DFT results

| Compound | Space group | Case | Theory | Volume per atom [Å3/atom] | lab value |
|---|---|---|---|---|---|
| Sc2BiO2 | I4/mmm | - | PBEsol | 16.7 | - |
| Hf2SnS3Se3 | P3m1 | - | rVV10 | 24.5 | - |
| CsCl-type ruthenium monosilicide | - | - | PBEsol | 12.3 | - |
| Heusler TiNi2In | - | - | LDA | 13.3 | - |
| CaLiAs | I4/mmm | - | OFR2 | 21.2 | - |
| Mg2PbSiSb4 | I-4 | ε_biax = +1.6% in the (001) plane | HSE06 | 33.4 | - |
| RhAsSe | P213 | - | r2SCAN+rVV10 | 17.5 | - |
| Y2PtAu | Fm-3m | - | PBEsol | 21.4 | - |
| ScAlN2 | P4/mmm | at 6 GPa | PBEsol | 9.7 | - |
| damiaoite (PtIn2) | - | - | r2SCAN-L | 22.4 | volume = 21.48 Å³/atom (diffraction) |
| CsKLiInCl6 | P3m1 | - | r2SCAN+D3(BJ)-ATM | 27.3 | - |
| InAl3PSb3 | R3m | - | LDA | 27.4 | - |
| Y3AgZn2 | P4/mmm | - | r2SCAN+SOC | 23.0 | - |
| Al4Se3S3 | Cm | uniaxial strain ε = -0.5% along [001] | rVV10 | 21.9 | - |
| ErLuV2O8 | I-4 | - | r²SCAN | 11.5 | - |
| Pb2BiNbO6 | P4/mmm | - | PBEsol+U | 15.0 | - |
| half-Heusler YNiBi | - | - | LDA | 21.0 | - |
| TiPtS2Se2 | P-3m1 | at a pressure of 6 GPa | HSE06+D3(BJ) | 17.2 | - |
| Cu2Ni2AsP | P4mm | - | PET-OMat-S (machine-learned potential) | 12.9 | - |
| In2BiSe | R-3m | - | optB86b-vdW | 28.0 | - |
| mercuric molybdate | C2/c | ε_biax = +1.2% in the (100) plane | r2SCAN+SOC | 14.0 | unstrained HgMoO4 (C2/c): volume = 13.58 Å³/atom (diffraction) |
| titanium monosilicide | Cmcm | - | SOGGA | 14.4 | - |
| LuAl | Pm-3m | +1.6% uniaxial strain along [001] | HSE06 | 21.9 | - |
| CsInCl2 | R-3m | - | mBEEF | 39.3 | - |